First-principles data

At the GGA-PBE level, Ba4GaTaO8 (space group #12) (ε_[100] = +2.4%, uniaxial) shows a strain energy per atom of 3.045 meV/atom and a uniaxial stress σ (positive in tension) of 2.524 GPa.

At the LDA level, bismuth-II shows a cell volume per atom of 32 Å3/atom. In experiments on Bi (R-3m), the volume is 35.38 Å³/atom (diffraction).

According to HSE06@PBE, 4H-zinc sulfide has a theoretical E_gap of 3.5 eV. Experimentally, it has a band gap of 3.85 eV (4H).

According to HSE, In2ZrN2S2 (space group P-6m2) (at 8 GPa) has a theoretical minimum direct energy gap of 0.302 eV.

At the LDA level, beta-Pb3P2O8 shows a theoretical minimum direct energy gap of 3.225 eV.

According to r²SCAN, α-lithium metaborate has a cell volume per atom of 9 Å3/atom. In experiments on it, the volume is 9.26 Å³/atom (diffraction).

At the GFN1-xTB (tight binding) level, GeC3Si6 (space group #8) (biaxially strained by -1% in the (001) plane) shows a DOS within ~0.2 eV of EF of 0.060 states/eV per atom, a strain energy per atom of 2.327 meV/atom and a mean in-plane stress (negative in compression) of -2.395 GPa.

At the r²SCAN level, TiSn2GeO8 (space group #35) shows a calculated density of 6.111 g/cm³, an avg. NN distance rNN of 1.946 Å, a cell parameter a of 6.556 Å, a b-axis lattice constant of 6.558 Å, a c lattice constant of 6.142 Å and an average nearest-neighbor distance at the 6-coordinate Ti site of 1.971 Å.

At the r²SCAN level, Nb2CSn MAX phase (space group #194) shows a cell volume per atom of 16 Å3/atom.

According to PBE0@PBE, GeSi5 (space group #119) has a theoretical E_gap of 1.7 eV.

According to GGA-PBEsol, MnCoPtNi (space group #47) (biaxially strained by +1.5% in the (001) plane) has a cell parameter a of 3.642 Å, a b-axis lattice constant of 3.664 Å, a c lattice constant of 3.627 Å, a calculated density of 12.61 g/cm³, an avg. NN distance rNN of 2.570 Å and a shortest bond length from Pt to its first coordination sphere of 2.570 Å.

At the MACE-MPA-0 (machine-learned potential) level, YScLa2O6 (space group #14) shows a minimum optical phonon frequency ω_min at the Γ point (imaginary modes negative) of 81.60 cm^-1.

According to GGA-PBE, TiTaSi4 (space group F222) (-4.5% biaxial strain in the (001) plane) has a DOS within ~0.2 eV of EF of 0.312 states/eV per atom, a strain energy per atom of 74.40 meV/atom and a mean in-plane stress (negative in compression) of -19.83 GPa.

At the GGA-PBE level, SrIn2P2 (space group P63/mmc) (+1.5% uniaxial strain along [0001]) shows a hole effective mass mh* harmonically averaged over directions of 0.106 mₑ.

At the AM05 level, AuIn2 (space group #164) shows a formation energy per atom of -0.1 eV atom⁻¹. In experiments on AuIn2 (Fm-3m), the formation enthalpy is -18 kcal/mol (298.15 K).

According to GGA-PBEsol, 2H-CuAlO2 (space group P63/mmc) (at 15 GPa) has a cell parameter a of 2.763 Å, a c lattice constant of 11.15 Å, a calculated density of 5.519 g/cm³, an avg. NN distance rNN of 1.833 Å, a shortest bond length from O to its first coordination sphere of 1.822 Å and a first-shell O bond distance (max.) of 1.865 Å. Experimentally, CuAlO2 (delafossite, 2H, P63/mmc) at ambient pressure has a = 2.863, c = 11.314 Å. Experimentally, CuAlO2 (delafossite, R-3m) at ambient pressure has a density of 5.06 g/cm³.

According to GGA-PBE, Sr2LaFeO6 (space group #148) has a formation energy per atom of -2.4 eV atom⁻¹.

According to GGA-PBEsol, CdCrSSe (space group R3m) has a total magnetic moment per atom of 0.0 μ_B/atom.

At the GGA-PBEsol level, BeGeP2 (space group I-42d) (-1.5% uniaxial strain along [001]) shows a strain energy per atom of 1.579 meV/atom and a uniaxial stress σ (positive in tension) of -1.862 GPa.

At the GGA-PBE level, a 2D slab of zinc aluminate (remark: without LO-TO splitting) shows a highest phonon wavenumber at q = 0 (without LO–TO splitting) of 933 cm^-1.

At the LDA level, WHfS4 (space group #187) shows a theoretical E_gap of 0.0 eV.

According to PET-OMat-S (machine-learned potential), fcc copper has a G_VRH of 48.79 GPa, a Young's modulus E in the Hill approximation of 131.6 GPa, a c11 of 177.6 GPa, a c12 of 128.9 GPa and a c44 of 77.43 GPa. In experiments on it, the shear modulus is 48 GPa (polycrystal, 293 K), the Young's modulus is 124 GPa (fcc), the C11 is 170.2 GPa (single crystal), the C12 is 121.4 GPa (fcc) and the C44 is 75.4 GPa (fcc).

According to PBE+D4, Cu2InGaO4 (space group #164) (biaxially strained by -2.4% in the (0001) plane) has a strain energy per atom of 10.69 meV/atom and a mean in-plane stress (negative in compression) of -5.596 GPa.

At the PBEsol+D3 level, MgZn3O4 (space group #6) (+1.5% biaxial strain in (010), no Poisson relaxation) shows a theoretical E_gap of 1.2 eV. In the lab, Mg0.25Zn0.75O (alloy, wurtzite, P63mc) shows a band gap of 3.8 eV (film, 300 K, optical absorption).